DFT results

- CuSnCl3 in Pm: HSE06+BSE exciton binding energy (lowest direct state) 0.709 eV, lowest dipole-allowed exciton energy 2.792 eV, index of refraction n at a wavelength of 589 nm accounting for electron-hole attraction 2.216
- C6H16B2Cl4N2 in P-1, biaxial ε∥ = +3%, (001) plane: HSE06+BSE exciton binding energy (lowest direct state) 1.768 eV, lowest dipole-allowed exciton energy 6.068 eV, index of refraction n at a wavelength of 589 nm accounting for electron-hole attraction 1.690
- BiIn2FeO6 in R3: G0W0+BSE (remark: not the ground state) exciton binding energy (lowest direct state) 0.508 eV, lowest dipole-allowed exciton energy 3.432 eV, index of refraction n at a wavelength of 589 nm accounting for electron-hole attraction 2.341
- CH3F2NOS in P-1, pressurized to 1 GPa: HSE06+BSE exciton binding energy (lowest direct state) 2.916 eV, lowest dipole-allowed exciton energy 4.548 eV, index of refraction n at a wavelength of 589 nm accounting for electron-hole attraction 1.640
- BaSeF6 in C2, using the BaSF6 cell parameters: HSE06+BSE exciton binding energy (lowest direct state) 2.147 eV, lowest dipole-allowed exciton energy 4.081 eV, energy at which optical absorption first reaches 10 per micrometre 3.989 eV, 589 nm reflectivity 7.565 %, n at 589 nm 1.759
- MgSnCl6 in R-3: HSE06+BSE exciton binding energy (lowest direct state) 1.203 eV, lowest dipole-allowed exciton energy 2.737 eV
- N in C2/m, at 2 GPa: HSE06+BSE exciton binding energy (lowest direct state) 5.433 eV, lowest dipole-allowed exciton energy 7.505 eV, index of refraction n at a wavelength of 589 nm accounting for electron-hole attraction 1.486; vs measured: N2 (solid) at ambient pressure: refractive index = 1.22 (4 K)
- KAg2SbCl6 in R3: HSE06+BSE exciton binding energy (lowest direct state) 0.854 eV, lowest dipole-allowed exciton energy 3.272 eV, index of refraction n at a wavelength of 589 nm accounting for electron-hole attraction 2.117
- tellurium(VI) fluoride (TeF6) in Im-3m, pressurized to 6 GPa: G0W0+BSE exciton binding energy (lowest direct state) 3.531 eV, lowest dipole-allowed exciton energy 7.495 eV, index of refraction n at a wavelength of 589 nm accounting for electron-hole attraction 1.415
- K2CaBr4 in I4/mmm, using the Rb2CaBr4 cell parameters: G0W0+BSE exciton binding energy (lowest direct state) 0.924 eV, lowest dipole-allowed exciton energy 5.713 eV, index of refraction n at a wavelength of 589 nm accounting for electron-hole attraction 1.692
- LaLuV2O8 in I-4m2, -2.4% biaxial strain in the (100) plane: HSE06+BSE (remark: doubtful) exciton binding energy (lowest direct state) 1.098 eV, lowest dipole-allowed exciton energy 3.992 eV, index of refraction n at a wavelength of 589 nm accounting for electron-hole attraction 2.162
- silicon(IV) oxide (SiO2) in I4_1/amd: HSE06+BSE exciton binding energy (lowest direct state) 0.746 eV, index of refraction n at a wavelength of 589 nm accounting for electron-hole attraction 1.762; vs measured: SiO2 (quartz, P3121): refractive index = 1.544 (optical frequencies); SiO2 (α-quartz, P3121): exciton binding energy = 0.6 eV (single crystal, approximate, absorption edge minus first exciton peak)
- K3ScF6 in I4/m: HSE06+BSE exciton binding energy (lowest direct state) 2.969 eV, lowest dipole-allowed exciton energy 6.061 eV, index of refraction n at a wavelength of 589 nm accounting for electron-hole attraction 1.488
- CaF2 in Fm-3m, +0.5% uniaxial strain along [111]: HSE06+BSE exciton binding energy (lowest direct state) 1.325 eV, lowest dipole-allowed exciton energy 8.254 eV, index of refraction n at a wavelength of 589 nm accounting for electron-hole attraction 1.570; vs measured: unstrained CaF2 (Fm-3m): exciton binding energy = 1 eV (single crystal, from exciton peak to conduction band bottom, spectra accuracy about 0.6 eV, X-ray emission/quantum yield spectra), refractive index = 1.434 (at 589 nm)
- MgY2O4 in Cmce: HSE06+BSE exciton binding energy (lowest direct state) 0.566 eV, index of refraction n at a wavelength of 589 nm accounting for electron-hole attraction 2.006
- orthorhombic SiS2 in Ibam, +2% uniaxial strain along [001]: HSE06+BSE exciton binding energy (lowest direct state) 1.202 eV, index of refraction n at a wavelength of 589 nm accounting for electron-hole attraction 2.185